tetragonal V2Cr3 in I4/mmm
functional: r2SCAN meta-GGA
bulk modulus B: 118 GPa

orthorhombic BaSb2S4 in Cmcm
functional: r²SCAN+rVV10
bulk modulus B: 61 GPa

rhombohedral Ba3YInS6 in R-3c
functional: r²SCAN+rVV10
bulk modulus B: 55 GPa

tetragonal TaNiPdPt in I-4m2
functional: r2SCAN meta-GGA
bulk modulus B: 255 GPa

triclinic C2H6K3O8P in P-1
functional: r²SCAN+rVV10
bulk modulus B: 31 GPa

monoclinic Sr2(SO3)(SO4) in Cm
functional: r2SCAN meta-GGA
bulk modulus B: 38 GPa

monoclinic xenon fluoride nitrate (XeNO3F) in P2_1/c
functional: r²SCAN+rVV10
bulk modulus B: 16 GPa

cubic Ni3InN in Pm-3m
functional: r2SCAN meta-GGA
bulk modulus B: 203 GPa

ZrNbO4F in P2221
functional: r2SCAN meta-GGA
bulk modulus B: 153 GPa

tetragonal ScZrRuCu in P4mm
functional: r2SCAN meta-GGA
bulk modulus B: 130 GPa

hexagonal ZrPt2Zn3 in P6/mmm
functional: r2SCAN meta-GGA
bulk modulus B: 167 GPa

orthorhombic calcium iridate (CaIrO3) in Pnma
functional: r2SCAN meta-GGA
bulk modulus B: 194 GPa
expt.: bulk modulus = 198 GPa (single crystal, single-crystal compression to 8 GPa)

monoclinic Ba4Bi5As2 in P2/m
functional: r²SCAN+rVV10
bulk modulus B: 39 GPa

monoclinic Ir2Ga5 in C2/c
functional: r2SCAN meta-GGA
bulk modulus B: 123 GPa

triclinic zinc metatitanate (ZnTiO3) in P-1
functional: r2SCAN meta-GGA
bulk modulus B: 65 GPa

tetragonal Cs3TcH8 in I-42m
functional: r2SCAN meta-GGA
bulk modulus B: 22 GPa